First-principles data

crystal	space group	case	functional	bulk modulus [GPa]	measured
SnSi₃C₄	No. 215	-	PET-OMAD-S (machine-learned potential)	191	-
ZrIn₃N₄	No. 221	-	PET-OMAD-S (machine-learned potential)	174	-
ScY₂GaN₄	No. 166	-	PET-OMAD-S+D3(BJ) (machine-learned potential)	188	-
germanium (Ge)	-	-	GGA-PBEsol	67	bulk modulus = 77.2 GPa (diamond, 298 K)
L12 PdPt₃	-	-	PET-OMAD-S (machine-learned potential)	254	-
WNbGeSi₃	No. 99	-	r²SCAN	196	-
ferroelectric LN	-	-	PET-OMAD-S (machine-learned potential)	110	bulk modulus = 112 GPa
zinc telluride (ZnTe)	-	biaxial ε∥ = -3.6%, (001) plane	GGA-PBEsol	60	unstrained ZnTe (F-43m): bulk modulus = 51 GPa
HfNiGe	No. 216	-	GGA-PBEsol	159	-
In₂AlP₂Sb	No. 119	-	PET-OMAD-S (machine-learned potential)	61	-
rock-salt scandium antimonide	-	-	r²SCAN	71	bulk modulus = 58 GPa (powder, synchrotron X-ray diffraction under pressure)
Ca3Ga3SnGe2H3	R3	-	PET-OMAD-S (machine-learned potential)	51	-
B2 LaIn	-	-	GGA-PBEsol	54	-
gallium(III) phosphide (GaP)	-	-	GGA-PBEsol	85	bulk modulus = 88.2 GPa (300 K, from measured elastic constants)
strontium digermanide (SrGe₂)	No. 164	-	PET-OMAD-S (machine-learned potential)	47	-
inverse perovskite Sc₃InC	-	-	GGA-PBEsol	106	-